DFT results

| Compound | Symmetry | System | Theory | Average volume per atom [A^3/atom] | observed |
|---|---|---|---|---|---|
| Np-Pt compound NpPt | #63 | under biaxial strain of +2% in the (001) plane | DFT (PBEsol) | 21.5 | - |
| Ga2AlBP3Sb | #156 | under biaxial strain of +0.75% in the (0001) plane | DFT (PBEsol) | 20.0 | - |
| C5H8S3 | C2/c | - | rVV10 | 11.5 | - |
| SnO2 (tin dioxide) | #194 | - | DFT (PBEsol) | 28.6 | SnO2 (P42/mnm): volume = 11.92 Å³/atom (diffraction) |
| ordered NbMo0.5W0.5S3Se | #1 | - | GFN1-xTB (tight binding) | 16.8 | - |
| SnSiTe3 | #162 | under biaxial strain of +0.75% in the (0001) plane | rev-vdW-DF2 | 31.5 | - |
| In5GaTe8 | I-4 | +3% uniaxial strain along [001] | DFT (PBEsol) | 32.1 | - |
| vanadium cobalt nickel silicide (V2CoNi2Si4) | #156 | - | PET-OMat-S (machine-learned potential) | 13.5 | - |
| Ag6BiPO8 | #146 | - | DFT (r2SCAN) | 14.7 | - |
| C2Cl16Si6 | #2 | pressure: 3 GPa | r2SCAN+rVV10 | 21.0 | - |
| Zr-Ti-Sn-Pb compound Zr3Ti3Sn2Pb | #189 | - | DFT (r2SCAN) | 21.1 | - |
| lead mercury tin sulfide (Pb3HgSnS5) | #160 | - | DFT (PBEsol) | 24.2 | - |
| In3Al2Ga2Sb2As5 | #8 | - | PET-OMat-S (machine-learned potential) | 27.8 | - |
| strontium lutetium hafnium oxide (SrLu2HfO6) | #148 | under biaxial strain of +2% in the (0001) plane | DFT (r2SCAN) | 15.4 | - |
| calcium beryllium selenide (CaBeSe2) | #122 | - | DFT (PBEsol) | 21.4 | - |
| MnSeTe | #156 | - | r2SCAN+rVV10 | 23.5 | - |
| ordered Cs0.5Na0.5Te0.5Se0.5 | #156 | - | hybrid DFT (HSE06) | 40.9 | - |
| Fe9Co2Pt | P4/mmm | - | EAM (force field) | 11.5 | - |
| V-Ru-Co compound V5Ru4Co | #123 | under biaxial strain of -0.75% in the (001) plane | PET-OMat-S (machine-learned potential) | 13.3 | - |
| Mg3Pt2Ga4 | C2/m | - | SevenNet-0 (machine-learned potential) | 17.3 | - |
| Cu2Cr3SbS8 | #166 | - | DFT (r2SCAN) | 18.0 | - |
| Ca3CuN2O | #123 | - | HSE12s | 14.9 | - |
| La-Pd-Al compound LaPd2Al2 | #129 | - | optPBE-vdW | 20.1 | - |
| BaScB2O6 | #148 | - | DFT (PBEsol) | 12.9 | - |
| CSe2 (carbon diselenide) | #136 | starting from the P41212 structure | DFT-LDA | 26.2 | - |
| lanthanum copper germanide (LaCuGe) | #187 | under biaxial strain of -0.75% in the (0001) plane | hybrid DFT (HSE06) | 22.0 | - |
| Pt2Ge3Se5 | #166 | pressure: 12 GPa | MACE-MPA-0 (machine-learned potential) | 18.5 | - |
| ordered TaW0.8Mo0.2 | #123 | - | rev-vdW-DF2 | 16.7 | - |
| ordered Hg0.2Zn0.8Se0.2Te0.8 | #8 | pressure: 3 GPa | DFT (PBEsol) | 26.5 | - |
| scheelite lanthanum niobate | - | - | MACE-MPA-0 (machine-learned potential) | 14.5 | LaNbO4 (C2/c): volume = 13.95 Å³/atom (diffraction) |
| cubic CsPbBr3 | Pm-3m | - | DFT (PBEsol) | 40.4 | volume = 40.45 Å³/atom (diffraction) |
| ordered PbS0.25Se0.25Te0.5 | #139 | - | hybrid DFT (HSE06) | 31.4 | - |